When a LaCuO2(01-12)/AlAs(100) stack, fit 2 is calculated with r2SCAN+rVV10 with HSE06 band edges, the valence band lineup (film measured from the substrate) is -1.64 eV and the conduction band lineup (film measured from the substrate) is 0.192 eV.

When L21 Co2FeGe is calculated with r2SCAN meta-GGA, the formation enthalpy is -0.21 eV per atom. When it is measured, the formation enthalpy is -46 kJ/mol (give or take 0.022, at 298 K, by direct synthesis calorimetry).

When a CdZnTe2(112) [zincblende (110)]/hexagonal MoTe2(0001) stack is calculated with r2SCAN+rVV10 with HSE06 band edges, the valence band lineup (film measured from the substrate) is -0.204 eV and the conduction band lineup (film measured from the substrate) is 0.117 eV.

When the Cs2ZrCl6(111)/Li3P(0001) interface is calculated with r2SCAN+rVV10, the separation work is 0.321 J/m2, the minimum atom–atom distance between film and substrate is 2.54 Å and the interface dipole potential step ΔV is 0.102 eV.